crystal, symmetry, functional, result, experiment
Cd5S4Te, "I4/m, no. 87", SevenNet-l3i5 (machine-learned potential), elastic constant C44 25.41 GPa; Poisson's ratio (Hill average) 0.313; longitudinal speed of sound in a polycrystal 4.006 km/s; transverse speed of sound in a polycrystal 2.090 km/s; elastic Debye temperature 246.3 K, -
PtGeAs, "F-43m, no. 216", GGA-PBE, elastic constant C44 20.93 GPa; Poisson's ratio (Hill average) 0.402; longitudinal speed of sound in a polycrystal 3.937 km/s; transverse speed of sound in a polycrystal 1.592 km/s; elastic Debye temperature 200.3 K, -
Mg3HgSeSTe2, "P3m1, no. 156", MACE-MPA-0 (machine-learned potential), elastic constant C44 12.65 GPa, -
MgZnSn2O6, R3, SevenNet-0+D3(BJ) (machine-learned potential), elastic constant C44 44.55 GPa; Poisson's ratio (Hill average) 0.337; longitudinal speed of sound in a polycrystal 6.095 km/s; transverse speed of sound in a polycrystal 3.024 km/s; elastic Debye temperature 446.8 K, -
Ag, Fm-3m, GGA-PBE, elastic constant C44 43.40 GPa; Poisson's ratio (Hill average) 0.365; longitudinal speed of sound in a polycrystal 3.465 km/s; transverse speed of sound in a polycrystal 1.596 km/s; elastic Debye temperature 203.8 K, "C44 46.1 GPa, Poisson's ratio 0.37 (fcc, annealed), longitudinal speed of sound 3.6 km/s (approximate), transverse speed of sound 1.61 km/s (polycrystal, 295 K), Debye temperature 215 K (fcc, 298 K)"
fluorite-type Al2Cu, "Fm-3m, no. 225", r2SCAN+rVV10, elastic constant C44 71.10 GPa; Poisson's ratio (Hill average) 0.252; longitudinal speed of sound in a polycrystal 6.824 km/s; transverse speed of sound in a polycrystal 3.930 km/s; elastic Debye temperature 519.8 K, "Al2Cu (I4/mcm): Poisson's ratio 0.34, Debye temperature 402 K (single crystal, from elastic constants, pulse-echo-overlap elastic constants at 4.2 K)"
RhMoAl2, "P4/mmm, no. 123", PET-OMat-S (machine-learned potential), elastic constant C44 91.42 GPa; Poisson's ratio (Hill average) 0.323; longitudinal speed of sound in a polycrystal 6.008 km/s; transverse speed of sound in a polycrystal 3.074 km/s; elastic Debye temperature 420.8 K, -
CdZnPF, P-6m2, PET-MAD-S 1.6 (machine-learned potential), elastic constant C44 23.15 GPa; Poisson's ratio (Hill average) 0.327; longitudinal speed of sound in a polycrystal 4.698 km/s; transverse speed of sound in a polycrystal 2.383 km/s; elastic Debye temperature 300.7 K, -
CuPt-ordered InGaSb2, R3m, GGA-PBE, elastic constant C44 20.58 GPa; Poisson's ratio (Hill average) 0.262; Vickers hardness (empirical estimate) 3.396 GPa; longitudinal speed of sound in a polycrystal 3.612 km/s; transverse speed of sound in a polycrystal 2.052 km/s; elastic Debye temperature 211.2 K, -
W2MoO9, "P-3m1, no. 164", PET-MAD-S 1.6 (machine-learned potential), elastic constant C44 191.9 GPa, -
As, "Im-3m, no. 229", LDA, elastic constant C44 36.48 GPa; Poisson's ratio (Hill average) 0.348; longitudinal speed of sound in a polycrystal 4.514 km/s; transverse speed of sound in a polycrystal 2.178 km/s; elastic Debye temperature 278.9 K, "As (rhombohedral, R-3m): Debye temperature 282 K"
Al4PAs3, "I-42m, no. 121", PET-OMAD-S (machine-learned potential), elastic constant C44 49.12 GPa; Poisson's ratio (Hill average) 0.276; Vickers hardness (empirical estimate) 5.626 GPa; longitudinal speed of sound in a polycrystal 5.959 km/s; transverse speed of sound in a polycrystal 3.313 km/s; elastic Debye temperature 390.6 K, -